According to r²SCAN+rVV10, Ge₃Bi₂SeTe₅ (space group R3m, #160) has a density of 6.909 g/cm³, a mean distance to the nearest neighbour of 2.903 Å, a lattice constant a of 4.193 Å, a lattice constant c of 64.07 Å and a mean distance from the Bi site to its 6 nearest neighbours of 3.137 Å.
At the hybrid DFT (HSE06) level, Rb3AuBr2 (space group Immm) shows a density of 3.902 g/cm³, a mean distance to the nearest neighbour of 3.488 Å, a lattice constant a of 4.963 Å, a lattice constant b of 7.030 Å, a lattice constant c of 14.96 Å and a mean distance from the Br site to its 6 nearest neighbours of 3.501 Å.
At the DFT-PBEsol level, K₃P (space group P6₃/mmc, #194) shows a density of 1.796 g/cm³, a mean distance to the nearest neighbour of 3.269 Å, a lattice constant a of 5.635 Å, a lattice constant c of 9.968 Å and a mean distance from the K site to its first shell of neighbours of 3.578 Å. In the lab, it shows a = 5.691, c = 10.05 Å (Na3As type).
At the hybrid DFT (HSE06) level, Zn7Se2S4Te (space group Cm) shows a density of 4.696 g/cm³, a mean distance to the nearest neighbour of 2.392 Å, a lattice constant a of 28.32 Å, a lattice constant b of 3.968 Å, a lattice constant c of 5.593 Å and a β of the conventional cell of 101.4 °.
According to hybrid DFT (HSE06), Y₄Se₃O₄ (space group Amm2, #38) has a density of 5.527 g/cm³, a mean distance to the nearest neighbour of 2.341 Å, a lattice constant a of 8.277 Å, a lattice constant b of 3.836 Å, a lattice constant c of 12.42 Å and a mean distance from the Y site to its 4 nearest neighbours of 2.254 Å.
According to DFT (r2SCAN), HgSb₂F₈ (space group C2/m, #12) has a density of 5.529 g/cm³, a mean distance to the nearest neighbour of 2.049 Å, a lattice constant b of 7.185 Å, a lattice constant c of 5.244 Å, a β of the conventional cell of 108.4 ° and a mean distance from Sb to its 8 nearest neighbours of 2.490 Å.
According to DFT (r2SCAN), Pb2IrRhN2 (space group Pmmm) has a density of 10.89 g/cm³, a mean distance to the nearest neighbour of 2.147 Å, a lattice constant a of 3.697 Å, a lattice constant b of 3.722 Å, a lattice constant c of 8.175 Å and a mean distance from the Pb site to its 4 nearest neighbours of 2.760 Å.
According to hybrid DFT (HSE06), Ba₂Ca₃Bi₂O₂ (space group P-4m2, #115) has a density of 5.443 g/cm³, a mean distance to the nearest neighbour of 2.667 Å, a lattice constant a of 5.096 Å, a lattice constant c of 9.923 Å, a mean distance from Ba to its 2 nearest neighbours of 2.608 Å and a mean distance from Ca to its 2 nearest neighbours of 2.459 Å.
At the DFT (r2SCAN) level, InAgAs₂ (space group P2/m, #10) shows a density of 6.793 g/cm³, a mean distance to the nearest neighbour of 2.602 Å, a lattice constant a of 4.777 Å, a lattice constant b of 3.943 Å, a lattice constant c of 5.017 Å and a β of the conventional cell of 105.5 °.
At the DFT-PBEsol level, half-Heusler YNiSb shows a density of 7.253 g/cm³, a mean distance to the nearest neighbour of 2.716 Å, a lattice constant a of 6.272 Å and a mean distance from the Y site to its 4 nearest neighbours of 2.716 Å. Experimentally, it has a = 6.312 Å (diffraction).
According to hybrid DFT (HSE06), LiCuGa2Se4 (space group I-42m) has a density of 4.845 g/cm³, a mean distance to the nearest neighbour of 2.441 Å, a lattice constant a of 5.545 Å, a lattice constant c of 11.72 Å and a mean distance from the Ga site to its 4 nearest neighbours of 2.435 Å.
According to DFT (r2SCAN), IrCo₂GeSi₂ (space group P4mm, #99) has a density of 10.22 g/cm³, a mean distance to the nearest neighbour of 2.418 Å, a lattice constant a of 2.826 Å, a lattice constant c of 8.926 Å and a mean distance from the Ir site to its 14 nearest neighbours of 2.765 Å.
At the DFT (r2SCAN) level, BaAlIn3 (space group I4mm) shows a density of 5.962 g/cm³, a mean distance to the nearest neighbour of 2.971 Å, a lattice constant a of 4.911 Å, a lattice constant c of 11.75 Å and a mean distance from the Al site to its 5 nearest neighbours of 2.829 Å.
At the r²SCAN+D3(BJ) level, ZrSnS3Te (space group P3m1) shows a density of 4.763 g/cm³, a mean distance to the nearest neighbour of 2.639 Å, a lattice constant a of 3.765 Å, a lattice constant c of 12.32 Å and a mean distance from the Zr site to its 6 nearest neighbours of 2.585 Å.
At the r²SCAN+D3(BJ) level, Y₄Sb₂S₃ (space group P-3m1, #164) shows a density of 4.711 g/cm³, a mean distance to the nearest neighbour of 2.810 Å, a lattice constant a of 4.170 Å, a lattice constant c of 16.28 Å and a mean distance from the Y site to its first shell of neighbours of 2.846 Å.
According to DFT (r2SCAN), HfZrTaCu (space group I4/mmm, #139) has a density of 11.39 g/cm³, a mean distance to the nearest neighbour of 2.847 Å, a lattice constant a of 4.389 Å, a lattice constant c of 15.57 Å, a mean distance from Zr to its 13 nearest neighbours of 3.032 Å and a mean distance from Ta to its 13 nearest neighbours of 3.029 Å.
According to DFT (r2SCAN), A15 Nb₃Au has a density of 11.14 g/cm³, a mean distance to the nearest neighbour of 2.684 Å, a lattice constant a of 5.214 Å and a mean distance from Au to its 12 nearest neighbours of 2.915 Å. As measured, it has a = 5.198 Å (diffraction).
At the DFT (r2SCAN) level, Ti4PtCu (space group P4/mmm) shows a density of 7.972 g/cm³, a mean distance to the nearest neighbour of 2.703 Å, a lattice constant a of 3.072 Å, a lattice constant c of 9.933 Å and a mean distance from the Cu site to its 12 nearest neighbours of 2.817 Å.
According to DFT (r2SCAN), Li₂CdSiSeS₂Te (space group P1, #1) has a density of 3.744 g/cm³, a mean distance to the nearest neighbour of 2.329 Å, a lattice constant a of 5.706 Å, a lattice constant b of 5.751 Å, a lattice constant c of 6.943 Å and a mean distance from Se to its 4 nearest neighbours of 2.525 Å.
According to DFT (r2SCAN), GeSi₅C₆ (space group P-4m2, #115) has a density of 3.727 g/cm³, a mean distance to the nearest neighbour of 1.895 Å, a lattice constant a of 3.106 Å, a lattice constant c of 13.17 Å and a mean distance from the Ge site to its 4 nearest neighbours of 1.954 Å.
According to DFT (r2SCAN), RhNbO₄ (space group I4₁md, #109) has a density of 6.415 g/cm³, a mean distance to the nearest neighbour of 1.962 Å, a lattice constant a of 6.701 Å, a lattice constant c of 5.990 Å and a mean distance from the Nb site to its 6 nearest neighbours of 1.995 Å.
At the DFT (r2SCAN) level, Mg₂GeO₄ (space group Fddd, #70) shows a density of 3.970 g/cm³, a mean distance to the nearest neighbour of 1.824 Å, a lattice constant a of 5.989 Å, a lattice constant b of 9.597 Å, a lattice constant c of 10.78 Å and a shortest distance from Mg to another atom of 1.991 Å. Measurements on Mg2GeO4 (olivine, Pnma) find a density of 4.04 g/cm³.
At the r²SCAN+rVV10 level, MnC₂N₂SeS (space group Cm, #8) (remark: not the ground state) shows a density of 2.811 g/cm³, a mean distance to the nearest neighbour of 1.447 Å, a lattice constant a of 10.78 Å, a lattice constant b of 3.938 Å, a lattice constant c of 6.185 Å and a β of the conventional cell of 101.2 °.
According to hybrid DFT (HSE06), MgSc2SiO6 (space group I4/m) has a density of 4.191 g/cm³, a mean distance to the nearest neighbour of 1.850 Å, a lattice constant a of 5.134 Å, a lattice constant c of 7.164 Å and a mean distance from the Sc site to its 12 nearest neighbours of 2.580 Å.
According to DFT (r2SCAN), CdPtNiPb (space group F-43m, #216) has a density of 13.56 g/cm³, a mean distance to the nearest neighbour of 2.836 Å, a lattice constant a of 6.548 Å and a mean distance from the Pt site to its 8 nearest neighbours of 2.836 Å.
At the DFT (r2SCAN) level, Mg2Pt (space group I4/mcm) shows a density of 7.190 g/cm³, a mean distance to the nearest neighbour of 2.707 Å, a lattice constant a of 6.315 Å, a lattice constant c of 5.645 Å and a mean distance from the Pt site to its 10 nearest neighbours of 2.730 Å. Experiment gives it a = 6.334, c = 5.621 Å (cell quoted from ICSD entry 245120).
According to DFT-PBEsol, MoCoNi2Al2 (space group I4/mmm) has a density of 7.561 g/cm³, a mean distance to the nearest neighbour of 2.480 Å, a lattice constant a of 3.832 Å, a lattice constant c of 19.52 Å, a mean distance from Ni to its 13 nearest neighbours of 2.614 Å and a mean distance from Co to its 13 nearest neighbours of 2.634 Å.
According to DFT (r2SCAN), Cd₂PbSSeTe (space group I4mm, #107) has a density of 7.157 g/cm³, a mean distance to the nearest neighbour of 2.856 Å, a lattice constant a of 4.195 Å, a lattice constant c of 17.68 Å and a mean distance from the Cd site to its 6 nearest neighbours of 2.947 Å.
According to DFT (r2SCAN), AgInZrSe₃ (space group P2₁/m, #11) has a density of 5.949 g/cm³, a mean distance to the nearest neighbour of 2.745 Å, a lattice constant a of 8.604 Å, a lattice constant b of 3.943 Å, a lattice constant c of 9.495 Å and a β of the conventional cell of 107.3 °.
At the DFT (r2SCAN) level, TaNb₃PN₃ (space group Cm, #8) shows a density of 9.132 g/cm³, a mean distance to the nearest neighbour of 2.270 Å, a lattice constant a of 11.07 Å, a lattice constant b of 2.956 Å, a lattice constant c of 6.149 Å and a β of the conventional cell of 105.7 °.
At the r²SCAN+rVV10 level, ScGa₃Se₂Te₄ (space group R3m, #160) shows a density of 5.869 g/cm³, a mean distance to the nearest neighbour of 2.734 Å, a lattice constant a of 3.937 Å, a lattice constant c of 58.33 Å and a mean distance from the Ga site to its 6 nearest neighbours of 2.775 Å.
At the DFT (r2SCAN) level, ScPtPdIn (space group F-43m, #216) shows a density of 10.98 g/cm³, a mean distance to the nearest neighbour of 2.830 Å, a lattice constant a of 6.535 Å and a mean distance from the Pt site to its 12 nearest neighbours of 2.976 Å.